Task: estimate the DFT (PBEsol) result for Zr2Ta2CoIrSi4 (space group C222).
Answer: mean distance from Ir to its 8 nearest neighbours 2.641 Å

Task: estimate the DFT (r2SCAN) result for fluorite-type PtAl2 (space group Fm-3m).
Answer: volume 17.2 Å³/atom
When it is measured, the volume is 17.20 Å³/atom (diffraction).

Task: estimate the rVV10 result for LuScSe2BrCl (space group Pmm2) (at the lattice parameters of LuScS2BrCl).
Answer: lowest optical phonon at the zone centre (negative if imaginary) 46.61 cm⁻¹

Task: estimate the DFT (PBEsol) result for BaLaCuSe3 (barium lanthanum copper selenide) (space group Cmcm).
Answer: formation energy -1.62 eV/atom

Q: What does DFT (r2SCAN) give for intermetallic RuAl2 (space group Fddd) (-0.75% strain applied along the [010] axis)?
A: The calculated smallest direct gap is 1.330 eV.

Task: estimate the DFT (r2SCAN) result for cubic Laves phase TaCr2.
Answer: volume 13.6 Å³/atom
When TaCr2 (P63/mmc) is measured, the volume is 14.11 Å³/atom (diffraction).

Q: What does DFT (PBEsol) give for VIrPb (space group F-43m)?
A: The Poisson's ratio (Hill average) is 0.410, the longitudinal speed of sound in a polycrystal is 3.992 km/s, the transverse speed of sound in a polycrystal is 1.561 km/s and the elastic Debye temperature is 196.9 K.

Q: What does SevenNet-l3i5 (machine-learned potential) give for BaMg2Si2 (barium magnesium silicide) (space group I4/mmm)?
A: The formation energy is -0.34 eV/atom.

Q: What does DFT (r2SCAN) give for K2SiGeH6 (space group Pm)?
A: The lowest optical phonon at the zone centre (negative if imaginary) is 71.27 cm⁻¹, the mean electronic relative permittivity is 3.557 and the long-wavelength refractive index (mean over directions) is 1.886.

Q: What does DFT (r2SCAN) give for WC-type ZrTe?
A: The density of states within about 0.2 eV of the Fermi level is 0.144 states/eV per atom.

Q: What does hybrid DFT (HSE06) give for AsTe2 (space group C2/m) (applied [001]–[010] shear of +3%) (remark: doubtful: this method may have relaxed the cell to another structure than the given one)?
A: The energy relative to the unstrained cell is -0.636 meV/atom and the shear stress is 0.078 GPa.

Task: estimate the DFT (PBEsol) result for NaBiS2 (space group R-3m) (on the lattice of NaBiSe2).
Answer: static dielectric constant 96.6